PBEsol gives rock-salt ScN in Fm-3m a volume of 11.2 A^3/atom. Measurements on ScN (Fm-3m) find a volume of 11.39 Å³/atom (diffraction). r2SCAN gives CrTiBr5 in Immm (remark: doubtful) a largest local magnetic moment (spin contribution) of 3.882 μ_B. HSE06 predicts that Ba4Pd in Pm-3m has a frequency of the lowest Γ-point optical mode (negative values denote imaginary frequencies) of 43.40 1/cm. PBEsol predicts that Sc3As2Te in P-3m1 has a bulk modulus of 84 GPa. r2SCAN gives Sr3RuFe2O9 in P-3m1 (+1% biaxial strain in the (11-20) plane, other dimensions held) a magnetic moment of 0.77 μ_B/atom. MEAM (force field) predicts that D022 VPt3 (-0.75% biaxial strain in the (100) plane) has a volume of 14.4 A^3/atom. When unstrained VPt3 (I4/mmm) is measured, the volume is 14.36 Å³/atom (diffraction). r2SCAN+D3(BJ) predicts that ordered W0.5Mo0.5S2 in Pmma has a volume of 17.9 A^3/atom. PBEsol gives FeIr8 in I4/mmm (+3% biaxial strain in the (001) plane) a volume of 14.2 A^3/atom. OFR2 gives CuAgZnBr4 in P1 (P1 order with 67% unlike pairs) (remark: doubtful: it includes the strain energy of another functional's geometry) a configurational energy (P222 ordering taken as zero) of 12.36 meV atom⁻¹. PBEsol gives MoNi3Cu4 in P-4m2 a second-order elastic constant C13 of 190.2 GPa, a second-order elastic constant C33 of 240.4 GPa, a second-order elastic constant C44 of 99.10 GPa, a Poisson's ratio (Hill) of 0.372, a polycrystalline longitudinal sound velocity of 5.406 km s⁻¹ and a polycrystalline shear wave velocity of 2.437 km s⁻¹. PBEsol gives Pb2IrO4 in P4/mmm a density of states within about 0.4 eV of the Fermi energy of 0.703 states/eV per atom. SCAN+rVV10 gives In6TeSe2S3 in P3m1 (remark: doubtful: it includes the strain energy of another functional's geometry) a ΔE_f of -0.60 eV atom⁻¹.